Cu₃NiO₄ (space group C2/m), temperature: 300 | Boltzmann equation in the hybrid HSE06 | HSE06 mean relative line width of the phonon modes at 300 K from the Peierls-Boltzmann equation: 0.67 % | off-diagonal fraction κOD/κL at 300 K from phonon Boltzmann transport at the HSE06 level: 0.47 %
Cd₃Te₂S (space group P3m1) | derived from AMSET without the carriers' screening of phonons (r2SCAN's bands fitted to HSE06's, with spin-orbit coupling), and from the phonons' Boltzmann equation (r2SCAN+rVV10) | dimensionless figure of merit at 600 K, optimised over electron concentration, with the phonon thermal conductivity scaled from 300 K: 0.16
HfTi5N6 (space group C2/m) | r2SCAN | volume per atom: 9.9 Å^3/atom
Ba₆Gd₂Te₃O₁₈ (space group I4/mmm) | r2SCAN (remark: the magnetic order is undecided) | net magnetic moment μ: 0.00 Bohr magnetons per atom
RuPt (space group P4/nmm) | r2SCAN, intrinsic part, bands filled at 300 K | spin Hall conductivity (r2SCAN): 1020 ħ/e S/cm | r²SCAN intrinsic SHC for a spin current polarized along its flow direction: 266 ħ/e S/cm
K₃In₃Ge₁₂Si₈ (space group Pm-3n) | r2SCAN | net magnetic moment μ: 0.00 Bohr magnetons per atom
V₅NiSi₂ (space group P-4m2) | r2SCAN | net magnetic moment μ: 0.13 Bohr magnetons per atom
ThPa₂Te₂ (space group I4/mmm) | r2SCAN, intrinsic part, bands filled at 300 K (remark: without its moments) | spin Hall conductivity (r2SCAN): -321 ħ/e S/cm | r²SCAN intrinsic SHC for a spin current polarized along its flow direction: 146 ħ/e S/cm
CuHg₂AlTe₄ (space group I-42m) | HSE06 | calculated band-gap energy: 0.93 eV
La₂AuSi₃ (space group P-6m2) | r2SCAN | volume per atom: 22.6 Å^3/atom
LiVWS₄ (space group Pmma), gap: G0W0, wavelength: 589, thickness: 30 | G0W0@r2SCAN | calculated G0W0 band gap used for the scissor correction of the spectrum: 1.13 eV
NaCuSi (space group Pnma), (101) surface | r2SCAN | E_vac − EF: 2.27 eV
ScHf₃Zr₂CuTe₂ (space group Amm2), element: Te | r2SCAN+rVV10 | Te EFG Vzz: -6.25 10²¹ V/m² | ηQ(Te): 0.30
SrCdO₂ (space group R-3m) | an optimally tuned hybrid (PBE-based) | tuned short-range Hartree–Fock exchange fraction: 21.2 % | spread Ω of the Wannier function used in the optimal tuning: 1.65 Å²
Sm4MgRh (space group F-43m), (311) surface | r2SCAN | γ_surf: 1.09 J m-2
Ba2YNbO6 (space group Fm-3m) | r2SCANh | calculated band-gap energy: 4.38 eV; vs measured: band gap 3.8 eV (powder, diffuse reflectance)
Ir₂B (space group P6₃/mmc) | the Boltzmann equation for a metal (on r2SCAN's electron-phonon coupling, with PBEsol's spin-orbit correction) | r2SCAN electron mean free path at 300 K, including any spin-orbit correction: 4.6 nm | electron-phonon resistivity ρe-ph at T = 300 K: 15.08 μΩ-cm | r2SCAN resistivity of a square wire of width 8 nm at 300 K, including any spin-orbit correction: 15.8 μΩ-cm | r2SCAN Drude scattering time τ of electrons at 300 K, including any SOC correction: 6.3 fs | resistivity anisotropy ρ_max/ρ_min (r2SCAN, with any spin-orbit correction): 2.22 | phonon-limited resistivity at 300 K along the most conductive direction (r2SCAN, with any spin-orbit correction): 12.32 μΩ-cm
Rh7As5Se11 (space group R3) | r2SCAN | volume per atom: 18.6 Å^3/atom
LiHgTaS₄ (space group I-4) | r2SCAN+rVV10 | E_form: -0.86 eV/atom
Cd2Hf7O16 (space group R-3) | r2SCAN | G: 85 GPa | Young's modulus: 222 GPa
CdZnAs4 (space group F222) | r2SCAN+rVV10 | theoretical density: 5.76 g/cc | energy relative to the most stable decomposition products: 29 meV/atom | energy of cohesion: 2.68 eV/atom
HgCd₃Sb₃As₂P₃ (space group P2₁) | HSE06 | calculated band-gap energy: 1.35 eV
Hf₄Si₃AsTe₄ (0 0 1) surface (space group P-42m) | PBEsol | E_vac − EF: 4.58 eV
Fe₂Ni₃Pt₃ (1 1 1) surface (space group Im-3m) | r2SCAN | γ_surf: 1.91 J m-2